DFT results

Crystal, Space group, Method, Mean atomic volume [Å^3/atom], measured
hexagonal TaB2, -, "PET-MAD (a learned potential that was trained on r²SCAN), at its own relaxed structure and not DFT's", 9, volume = 8.98 Å³/atom (diffraction)
Pb4V2O4(Se2O5)(SeO3)4, Fdd2, SCAN, 15, "volume = 15.07 Å³/atom (296 K, diffraction)"